{"formula": "rhombohedral Ni6Ti7", "sg": "R-3m", "xc": "GGA-PBEsol", "average volume per atom [Å3/atom]": 13.2}
{"formula": "La4BiAs2Te", "sg": "P2/m", "xc": "PET-MAD-S 1.6 (machine-learned potential)", "average volume per atom [Å3/atom]": 32.4}
{"formula": "trigonal ordered Si0.5Ge0.125Sn0.375", "sg": "P3m1", "xc": "GGA-PBEsol", "average volume per atom [Å3/atom]": 25.5}
{"formula": "monoclinic Ga2In2P3As", "sg": "Pm", "case": "-0.75% biaxial strain in the (001) plane", "xc": "GGA-PBEsol", "average volume per atom [Å3/atom]": 23.1}
{"formula": "tetragonal SnSrCu2Se4", "sg": "I-42m", "xc": "PET-MAD-S 1.6 (machine-learned potential)", "average volume per atom [Å3/atom]": 25.4}
{"formula": "monoclinic InLa2Te", "sg": "P2/m", "xc": "MACE-MPA-0 (machine-learned potential)", "remark": "doubtful", "average volume per atom [Å3/atom]": 35.3}
{"formula": "1T-Nb2CS2", "xc": "rev-vdW-DF2", "average volume per atom [Å3/atom]": 15.9, "expt.": "volume 15.82 Å³/atom (diffraction)"}
{"formula": "rhombohedral H6SeSBr2", "sg": "R3m", "xc": "MACE-MPA-0+D3(BJ) (machine-learned potential)", "average volume per atom [Å3/atom]": 17.1}
{"formula": "tetragonal PbCdRb2Te4", "sg": "P42/mcm", "xc": "GGA-PBEsol", "average volume per atom [Å3/atom]": 34.5}
{"formula": "tetragonal Pd4ScCa2Ge3", "sg": "P-4m2", "xc": "r²SCAN", "average volume per atom [Å3/atom]": 19.3}
{"formula": "monoclinic Hf2Cu4Se5S", "sg": "Pm", "xc": "PET-OMat-S (machine-learned potential)", "average volume per atom [Å3/atom]": 21.3}
{"formula": "monoclinic CuPdRh6", "sg": "C2/m", "case": "-0.75% biaxial strain in the (001) plane", "xc": "PET-OMat-S (machine-learned potential)", "average volume per atom [Å3/atom]": 13.8}